Computed values

When Pt$_3$Cd$_3$SnSb (Pmm2, No. 25) is calculated with PBE, the mass density is 11.07 g/cm3, the average nearest-neighbour interatomic distance is 2.724 angstrom, the lattice parameter a is 4.157 angstrom and the lattice parameter b is 7.056 angstrom.

When TiMo$_3$Se$_4$Te$_4$ (P3m1, No. 156) (under biaxial strain of +2% in the (0001) plane) is calculated with PBE+D3(BJ), the lattice parameter a is 3.476 angstrom, the unit-cell parameter c is 26.02 angstrom, the mass density is 7.086 g/cm3, the average nearest-neighbour interatomic distance is 2.624 angstrom, the minimum first-shell distance around Se is 2.524 angstrom and the distance from Se to its farthest first-shell neighbor is 2.573 angstrom.

We ran PBEsol on B2 NiMn (Pm-3m) (remark: without LO-TO splitting) and found that its ω$_{max}$(Γ) is 257 1/cm.

When TaVO$_4$ (P$\bar{4}$2$_1$m, No. 113) (moments aligned ferromagnetically) is calculated with PBE (remark: doubtful: it includes the strain energy of another functional's geometry), the heat of formation is -2.57 eV per atom.

We ran PET-MAD-S 1.6 (machine-learned potential) on MoTiN$_2$ (P$\bar{6}$m2, No. 187) and found that its elastic constant C$_{44}$ is 169.0 GPa, its Poisson's ratio (Hill) is 0.208, its v$_L$ (polycrystal) is 7.918 km/s, its aggregate shear-wave velocity V$_S$ is 4.809 km/s and its θ$_D$^el is 744.0 K.

We ran PBEsol on SrPb$_3$ (Pm$\bar{3}$m, No. 221) (under biaxial strain of +3% in the (111) plane) and found that its calculated E$_{gap}$ is 0.00 eV. Experimentally, unstrained SrPb3 (Pm-3m) has a band gap of 0 eV (a metal, no gap).

We ran PET-MAD-S 1.6 (machine-learned potential) on NaRb$_3$H$_4$ (C2, No. 5) and found that its isotropic shear modulus μ (Hill approximation) is 9.75 GPa, its aggregate Young's modulus Y (VRH) is 23.59 GPa, its highest Gamma-point phonon wavenumber of the calculated cell is 798.9 1/cm, its total-energy difference E − E(ordered Pmmm) is -9.674 meV atom⁻¹, its Poisson's ratio (Hill) is 0.210 and its v$_L$ (polycrystal) is 3.245 km/s.

When β-molybdenum monoboride is calculated with WC, the V/N is 10.3 A^3/atom. In experiments on MoB (I41/amd), the volume is 10.23 Å³/atom (diffraction).

We ran LDA on a 2D sheet of molybdenum(IV) telluride (MoTe$_2$) (uniaxial ε = +3% along the shortest lattice translation) and found that its work function is 4.81 eV.

When NbW$_2$Mo (Pm, No. 6) (+1.5% axial strain in the [100] direction) is calculated with PET-MAD-S 1.6 (machine-learned potential), the strain energy E$_s$ is 2.580 meV atom⁻¹ and the uniaxial tensile stress (negative in compression) is 3.285 GPa.

When NaLi$_3$H$_8$N$_4$ (C2, No. 5) is calculated with PBE, the V/N is 9.3 A^3/atom.

When alpha-manganomanganic oxide (-1.5% axial strain in the [001] direction) is calculated with PBE (remark: not the ground state), the ⟨ε$_⊥$⟩ is 0.423 %.

When lutetium orthotantalate (LuTaO$_4$) (P$\bar{4}$m2, No. 115) (external pressure of 3 GPa) is calculated with LDA, the calculated lowest direct band-gap energy E$_{dir}$ is 2.593 eV.

When BaTiIr$_6$Si$_4$ (P6/mmm, No. 191) is calculated with PBE, the electron spin polarization in an energy window around E$_F$ is 30.98 % and the maximum atom-resolved spin moment is 0.863 μB.

We ran r2SCAN on Ru$_4$Ni$_4$Ge$_3$Si$_5$ (Pm, No. 6) and found that its V/N is 13.2 A^3/atom.

When TaNb$_7$N$_8$ (Fmm2, No. 42) is calculated with MACE-MPA-0 (machine-learned potential), the isotropic shear modulus μ (Hill approximation) is 176.1 GPa, the aggregate Young's modulus Y (VRH) is 461.7 GPa, the Poisson's ratio (Hill) is 0.311, the v$_L$ (polycrystal) is 8.460 km/s, the aggregate shear-wave velocity V$_S$ is 4.432 km/s and the θ$_D$^el is 665.2 K.

We ran r2SCAN on a sheet of Re1 S4 V1 (ε = +4.5% along the shortest lattice translation, zero transverse strain) and found that its strain energy E$_s$ is 22.50 meV atom⁻¹ and its in-plane uniaxial stress (+ tensile, − compressive) is 5.424 N/m.

We ran PBEsol on MgCo$_6$Si$_4$Ge$_2$ (P3m1, No. 156) (under biaxial strain of +2% in the (0001) plane) and found that its lattice parameter a is 4.994 angstrom, its unit-cell parameter c is 7.409 angstrom, its mass density is 6.594 g/cm3, its average nearest-neighbour interatomic distance is 2.351 angstrom, its minimum first-shell distance around Ge is 2.372 angstrom and its distance from Ge to its farthest first-shell neighbor is 2.603 angstrom.

We ran GLLB-SC on In$_2$AlN$_3$ (P$\bar{3}$m1, No. 164) (+2.4% axial strain in the [11$\bar{2}$0] direction) and found that its calculated lowest direct band-gap energy E$_{dir}$ is 1.650 eV.

When LaFeSi (P4/nmm, No. 129) is calculated with PBEsol, the lowest zone-center optical phonon frequency (negative if imaginary) is 97.84 1/cm.

When Sc$_2$AlN$_3$ (I$\bar{4}$m2, No. 119) is calculated with LDA, the heat of formation is -1.85 eV per atom.

When WRuN$_2$ (P3m1, No. 156) is calculated with revPBE (remark: doubtful: it includes the strain energy of another functional's geometry), the heat of formation is 0.12 eV per atom.

We ran PBE on a 2D sheet of SnSb$_2$S$_2$Te$_2$ and found that its lattice parameter a is 4.169 angstrom, its average nearest-neighbour interatomic distance is 2.894 angstrom, its separation of the outermost nuclei along the surface normal is 10.40 angstrom, its minimum first-shell distance around Sn is 2.938 angstrom and its distance from Sn to its farthest first-shell neighbor is 3.288 angstrom.

When HfVO$_4$ (Pc, No. 7) is calculated with r2SCAN, the calculated E$_{gap}$ is 0.00 eV.